DFT results

formula & space group & system & method & remark & result & expt. \\
\hline
Hg2SSe & P3m1 & +1% uniaxial strain along [0001] & DFT (LDA) & - & volume 26.6 Å³/atom & - \\
LiRuCd₂ & Fm-3m & - & PET-OMat-S (machine-learned potential) & - & formation energy 0.08 eV/atom & - \\
LaPd2In & P63/mmc & at 4 GPa & DFT (r2SCAN) & - & lattice constant a 4.618 Å; lattice constant c 9.203 Å; density 9.117 g/cm³; mean distance to the nearest neighbour 2.835 Å; shortest distance from Pd to its first shell of neighbours 2.767 Å; longest distance from Pd to its first shell of neighbours 3.124 Å & LaPd2In (P63/mmc) at ambient pressure: a = 4.649, c = 9.362 Å (powder X-ray diffraction) \\
TiHfO4 & F-43m & - & DFT (LDA) & without LO-TO splitting & highest zone-center phonon frequency 1004 cm-1 & - \\
WMo₇N₈ & P-6m2 & -0.5% uniaxial strain along [0001] & DFT-PBEsol & - & density of states within about 0.4 eV of the Fermi level 0.392 states/eV per atom; energy relative to the unstrained cell 0.572 meV/atom; uniaxial stress, positive in tension -3.605 GPa & - \\
SnGeO4 & Pmn21 & +1.5% uniaxial strain along [100] & rigid-ion Morse (force field) & - & energy relative to the unstrained cell 2.580 meV/atom; uniaxial stress, positive in tension 5.149 GPa & - \\
HfC & P6₃mc & -1% biaxial strain in the (0001) plane & DFT-PBE & - & energy relative to the unstrained cell 1.420 meV/atom; mean in-plane stress, positive in tension -1.485 GPa & - \\
InGaN₂ & P3m1 & - & PET-OMat-S (machine-learned potential) & - & shear modulus (Hill average) 72.34 GPa; Young's modulus (Hill average) 184.4 GPa; elastic constant C11 234.5 GPa; elastic constant C12 88.29 GPa; elastic constant C13 74.96 GPa; elastic constant C33 283.6 GPa & - \\
Ge₃Si & P3m1 & -1.5% biaxial strain in the (0001) plane & PET-OMat-S (machine-learned potential) & - & energy relative to the unstrained cell 5.348 meV/atom; mean in-plane stress, positive in tension -2.569 GPa & - \\
SrFe₂SnO₆ & P4/mmm & - & DFT-PBE & - & net magnetic moment 0.69 μB/atom & - \\
Tl6SiGeF14 & Cmmm & at 4.5 GPa & DFT-PBEsol & - & hole mass (harmonic mean over directions) 1.055 m_e & - \\
In₃P₂As & P3m1 & - & PET-OMat-S (machine-learned potential) & - & shear modulus (Hill average) 29.29 GPa; Young's modulus (Hill average) 74.37 GPa; elastic constant C11 98.79 GPa; elastic constant C12 34.25 GPa; elastic constant C13 27.76 GPa; elastic constant C33 106.5 GPa & - \\
Ti₃Co₃Ge₂Si & P-6 & at 8 GPa & LDA (VWN) & - & density of states within about 0.2 eV of the Fermi level 0.747 states/eV per atom & - \\
Y2TaAsO8 & Cm & - & hybrid DFT (HSE06) & - & computed smallest direct gap 4.825 eV & - \\
altaite (PbTe) & - & -0.5% biaxial strain in the (001) plane & PBE0@PBE & - & computed band gap 1.56 eV & unstrained PbTe (cubic, Fm-3m): band gap 0.31 eV (298 K) \\
LaIn₂SiGe & I4mm & - & DFT-PBE & - & density of states within about 0.2 eV of the Fermi level 0.541 states/eV per atom & - \\
D022 NbAl₃ & I4/mmm & - & DFT-PBE & without LO-TO splitting & highest zone-center phonon frequency 350 cm-1 & - \\
TaWS2Se2 & - & sheet, -0.8% uniaxial strain in its plane, at right angles to a shortest lattice vector & PET-OMat-S (machine-learned potential) & - & energy relative to the unstrained cell 0.530 meV/atom; uniaxial stress, positive in tension -0.663 N/m & - \\
TiRuWN₃ & Pm & - & MACE-MPA-0 (machine-learned potential) & - & shear modulus (Hill average) 76.61 GPa; Young's modulus (Hill average) 205.3 GPa; Poisson's ratio (Hill average) 0.340; longitudinal speed of sound in a polycrystal 5.552 km/s; transverse speed of sound in a polycrystal 2.734 km/s; elastic Debye temperature 422.5 K & - \\
CrCoAs & P4/nmm & +3% biaxial strain in the (001) plane & DFT (LDA) & - & net magnetic moment 0.66 μB/atom & - \\
Ti₂Ru₃RhAl₂ & P4/mmm & - & SCAN & - & computed band gap 0.00 eV & - \\
MgCdSTe & R3m & - & DFT (LDA) & - & computed band gap 0.56 eV & - \\
ZrHfCl₆ & P-31m & - & PET-OMat-S (machine-learned potential) & doubtful: it includes the strain energy of another functional's geometry & formation energy -1.93 eV/atom & - \\
MoReTe4 & P-6m2 & - & DFT-PBE & - & density of states within about 0.2 eV of the Fermi level 0.646 states/eV per atom & - \\
Co₃In₂Te₂ & R-3m & spins ferromagnetic & BLYP & doubtful: it includes the strain energy of another functional's geometry & formation energy 0.33 eV/atom & - \\
Ag₂CoMnF₇ & Imma & - & DFT (r2SCAN) & - & net magnetic moment 0.64 μB/atom & - \\
Ga₂AlAs₃ & P3m1 & - & HSE06@PBE & - & computed band gap 1.54 eV & - \\
ZrOS & P3m1 & - & vdW-DF & - & formation energy -2.60 eV/atom & - \\
LiNa₂CuSe₂ & P-6m2 & - & DFT (LDA) & doubtful: it includes the strain energy of another functional's geometry & formation energy -0.87 eV/atom & - \\
LaSb & I4/mmm & on the lattice of NdSb & DFT-PBEsol & - & mean distance to the nearest neighbour 3.152 Å; mean distance from the La site to its 6 nearest neighbours 3.156 Å & - \\
Ge5Si3 & P3m1 & at 2 GPa & DFT-PBE & - & volume 21.9 Å³/atom & - \\
GaAl₃O₆ & Cm & -1% uniaxial strain along [100] & PET-MAD-S 1.6+D3(BJ) (machine-learned potential) & - & energy relative to the unstrained cell 0.582 meV/atom; uniaxial stress, positive in tension -1.962 GPa & - \\